Calculated properties

formula & symmetry & system & theory & remark & result & lab value \\
\hline
Sc2YN3 & I4/mmm, No. 139 & biaxial ε∥ = -2.25%, (110) plane & DFT-PBEsol & - & unit-cell edge length a 3.254 Å; c 13.47 Å; ρ 5.145 g/cm3; mean nearest-neighbor separation 2.169 Å; min. N–1NN distance 2.123 Å; largest N–ligand distance in the first coordination shell 2.340 Å & - \\
LiOH & P4/nmm & +2% biaxial strain in the (001) plane & GW (G0W0 from PBE) & - & computed min. direct gap 7.452 eV & - \\
InGaZnO4 & R3m & +1% uniaxial strain along [11-20] & DFT-r2SCAN & - & hole conductivity effective mass (directional harmonic mean) 1.169 mₑ & - \\
AlInScN3 & Cm, No. 8 & biaxial ε∥ = -3.6%, (001) plane & DFT-PBEsol & doubtful & hole conductivity effective mass (directional harmonic mean) 0.818 mₑ & - \\
tetragonal perovskite barium titanium oxide & - & biaxial ε∥ = -1.5%, (100) plane & DFT-PBEsol & - & mean atomic volume 12.5 Å³ per atom & unstrained BaTiO3 (P4mm): volume 12.86 Å³/atom (diffraction) \\
TlBr & F-43m & on the lattice of TlCl & GW (G0W0 from PBE) & - & computed energy gap 4.34 eV & unstrained TlBr (cubic, Pm-3m): band gap 2.68 eV (298 K) \\
BiSb3SeTe5 & R3m, No. 160 & - & PBE+D3(BJ) & - & unit-cell edge length a 4.263 Å; c 59.26 Å; ρ 6.899 g/cm3; mean nearest-neighbor separation 3.009 Å; min. Bi–1NN distance 2.896 Å; largest Bi–ligand distance in the first coordination shell 3.212 Å & - \\
PbRbIClBr & Pmmm, No. 47 & using the CsPbIClBr cell parameters & DFT (LDA) & - & computed energy gap 1.01 eV & - \\
ordered CaSe0.5Te0.5 & R-3m, No. 166 & biaxial ε∥ = -1%, (10-10) plane & PET-OMAD-S (machine-learned potential) & - & mean atomic volume 27.7 Å³ per atom & - \\
LaCu2 & P6/mmm & - & PBEsol+SOC & - & DOS within ~0.2 eV of EF 0.607 states/eV per atom; average vF 5.395 10⁵ m/s & - \\
PtNiGe & I-4m2 & - & DFT-PBEsol & - & formation energy from the elements -0.31 eV/atom & - \\
bismuth(III) telluride & R-3m, No. 166 & - & DFT-PBE & doubtful: the gap is so narrow that the bands may be inverted & hole conductivity effective mass (directional harmonic mean) 0.064 mₑ & hole mass 0.2 m_e (300 K) \\
Na4H3F & Pm-3m & -0.5% uniaxial strain along [110] & DFT-PBEsol & - & strain-induced change in total energy 0.070 meV/atom; stress along the uniaxial loading direction (positive for tension) -0.278 GPa & - \\
cubic perovskite CaHfO3 & Pm-3m & at 6 GPa & DFT-PBE & doubtful & hole conductivity effective mass (directional harmonic mean) 1.273 mₑ & - \\
4H-silicon carbide & - & biaxially strained by +3% in the (0001) plane, cell otherwise fixed & TASK & - & electron effective mass m* 0.33 mₑ & unstrained SiC (4H, P63mc): electron mass 0.36 m_e (300 K) \\
ordered W0.75Mo0.25O3 & I4mm, No. 107 & -2.4% strain applied along the [110] axis & DFT-PBEsol & - & mean atomic volume 13.8 Å³ per atom & - \\